DFT results

tetragonal SrAuIn2Ge [I4mm], under uniaxial strain of +0.5% in the [110] direction by HSE06 (remark: without LO-TO splitting) => highest zone-center phonon frequency 210 cm-1
triclinic LuMoO4Cl [P-1], -1% isotropic strain within the (001) plane by r²SCAN => lattice constant a 5.825 Å, lattice constant b 6.401 Å, lattice constant c 6.886 Å, density 5.318 g/cm³, mean distance to the nearest neighbour 1.955 Å, shortest distance from Cl to its first shell of neighbours 2.671 Å; vs measured: LuMoO4Cl (P-1): a = 5.914, c = 6.814 Å (on the paper's own axes)
monoclinic ordered SnPbSTe0.5Se0.5 [Pm], under uniaxial strain of +1.2% in the [100] direction by r2SCAN+rVV10 => longest distance from Pb to its first shell of neighbours 3.635 Å, mean transverse strain -0.384 %
hexagonal Ti2Se [P63/mmc], lattice fixed to that of Zr2Se by HISS => density of states within about 0.2 eV of the Fermi level 0.596 states/eV per atom